Calculations on a (0001)-oriented surface of Co₃Ni₃Cu (space group P6₃/m) (10.0 Å film) with LDA yield a work function of 5.12 eV.
Calculations on KNaRu₂O₆ (space group C2/c) with HISS (remark: not the ground state) yield a computed band gap of 3.22 eV.
Calculations on In substituting for Ag in CaAg2Zn2 (space group I4/mmm) (1 in 10) with HSE (remark: doubtful: it includes the strain energy of another functional's geometry) yield a substitution energy of -0.22 eV.
With SevenNet-l3i5 (machine-learned potential), we obtain for Ag₂InBS₄ (space group I4̄) an elastic constant C44 of 20.40 GPa, a Poisson's ratio (Hill average) of 0.384, a longitudinal speed of sound in a polycrystal of 4.299 km/s, a transverse speed of sound in a polycrystal of 1.863 km/s and an elastic Debye temperature of 227.7 K.
With PET-OMat-S (machine-learned potential), we obtain for Ti₄IrCo (space group P4/mmm) an elastic constant C44 of 78.70 GPa, a Poisson's ratio (Hill average) of 0.295, a longitudinal speed of sound in a polycrystal of 5.569 km/s, a transverse speed of sound in a polycrystal of 3.004 km/s and an elastic Debye temperature of 405.6 K.
Calculations on a neutral Si interstitial in Ca2TiPt3Si4 (space group P-4m2) (30-atom cell) with r²SCAN+D3(BJ)-ATM yield a density of states within about 0.4 eV of the Fermi level of 0.430 states/eV per atom.
With r²SCAN, we obtain for a (112̄0)-oriented surface of wurtsalt ZnZrN₂ (8.2 Å film) an ionization energy of 4.47 eV.
With r²SCAN, we obtain for a (010) film of Y₆N₅F (about 10 Å thick ({110} on the underlying cubic axes), with In for the outermost Y) a work function of 4.32 eV.
With PET-MAD-S 1.6 (machine-learned potential), we obtain for Pb3Sn2S2Se3 (space group R3m) a volume of 27.6 Å³ per atom.
With PET-MAD-S 1.6 (machine-learned potential), we obtain for the (110) surface of Sc2TiZn3 (space group P4/mmm) (13.7 Å film) a surface energy of 1.60 J/m².
Calculations on a Ge_B center (site 1 of 2) in beta-ZnB₄O₇ (1 in 16) with r²SCAN yield a lattice constant a of 10.89 Å, a lattice constant b of 6.528 Å, a lattice constant c of 5.334 Å, a mean distance from the doped site to its 4 nearest neighbours of 1.852 Å and a change in volume per atom of 4.324 %.
Calculations on NbW3S5Se3 (space group P3m1) with GFN1-xTB (tight binding) yield a density of states within about 0.4 eV of the Fermi level of 0.273 states/eV per atom.
With GGA-PBEsol, we obtain for rock-salt SnSe a formation energy of -0.45 eV per atom. As measured, SnSe (Pnma) has a formation enthalpy of -86.4 kJ/mol.
Calculations on a (100)-oriented surface of Sc₄CP₂ (space group Pbam) (12.9 Å film) with GGA-PBEsol yield a density of states within about 0.2 eV of the Fermi level of 0.856 states/eV per atom.
With HSEsol, we obtain for a Sn_Ta center in CuAl2-type Ta₂Ni (space group I4/mcm) (1 in 16) a density of states within about 0.4 eV of the Fermi level of 0.626 states/eV per atom.
With r²SCAN, we obtain for Ba₃SnN (space group P6₃/mmc) a density of states within about 0.2 eV of the Fermi level of 0.940 states/eV per atom.
Calculations on an As_Sn center in CaCuSn (space group Pnma) (1 in 8) with HSE yield a substitution energy of -0.88 eV.
With r²SCAN+SOC, we obtain for a (010)-oriented surface of Y₃Si (space group Pnma) (9.0 Å film) a density of states within about 0.2 eV of the Fermi level of 1.089 states/eV per atom.
With HSE12s, we obtain for Mn₂FePtNiPd₇ (space group Cm) a density of states within about 0.4 eV of the Fermi level of 0.329 states/eV per atom, a spin polarisation near the Fermi level of -28.95 % and a largest spin moment on one atom of 4.511 μB.
Calculations on CsKLi₂Cd₂O₄ (space group Cm) with HSE yield a volume of 16.6 Å³ per atom.
With HSE06+D3(BJ), we obtain for a P_Se center (site 3 of 4) in Sn₅S₆Se₄ (space group Cm) (1 in 8) (remark: doubtful) a computed widest gap near the Fermi level of 0.692 eV, a net spin moment of the cell of 0.500 μB and a largest spin moment on one atom of 0.148 μB. As measured, undoped SnS1.2Se0.8 (alloy, P-3m1) has a band gap of 1.71 eV (300 K, piezoreflectance).
With r²SCAN, we obtain for Hf₄NbC₂N₃ (space group I4mm) a lattice constant a of 3.208 Å and a lattice constant c of 22.79 Å.
Calculations on a (100)-oriented surface of ScIn₄N₅ (space group I4/m) (7.3 Å film) with HSE (remark: doubtful: the cells may differ in a second way, such as a distortion that only some of them made, so their differences needn't come from the stated change) yield an electron affinity of 4.11 eV.
Calculations on Mo substituting for Mn in Mn2CoNi9 (space group P4/mmm) (1 in 8) with r²SCAN yield a density of states within about 0.4 eV of the Fermi level of 0.758 states/eV per atom, a spin polarisation near the Fermi level of -46.40 %, a net spin moment of the cell of 58.24 μB and a largest spin moment on one atom of 3.712 μB.
Calculations on a Si_Ga center in MgGa₃ (space group Pm3̄m) (1 in 24) with PET-OMAD-S (machine-learned potential) yield a substitution energy of 0.45 eV.
Calculations on a sheet of Sr2CaI6 with HSE yield an electron affinity of 2.30 eV.
With HSE, we obtain for a (010)-oriented surface of TlMnCl₃ (space group Pnma) (3.8 Å film) a surface energy of 0.07 J/m².
Calculations on a (112̄0)-oriented surface of Cu₄Al₃ (space group R3m) (4.1 Å film) with HISS yield a computed band gap of 0.00 eV. Experimentally, bulk Cu4Al3 (monoclinic) has a band gap of 0 eV (metallic, no gap).
With N12, we obtain for a Ti_Sc center (site 2 of 2) in YSc₄AlN₆ (space group Pmmm) (1 in 8) a computed gap between filled and empty levels of 0.000 eV.
Calculations on a neutral Nbᵢ center in InNbO₄ (space group Pnc2) (24-atom cell) with HLE16 yield a net spin moment of the cell of 1 μB and a largest spin moment on one atom of 0.577 μB.
With MS-B86bl, we obtain for Ag₄Au₄Sn (space group Imm2) a formation energy of -0.07 eV per atom.
Calculations on Mo₅Sb₄ (space group I4/m) with HSEsol yield a density of states within about 0.4 eV of the Fermi level of 0.428 states/eV per atom.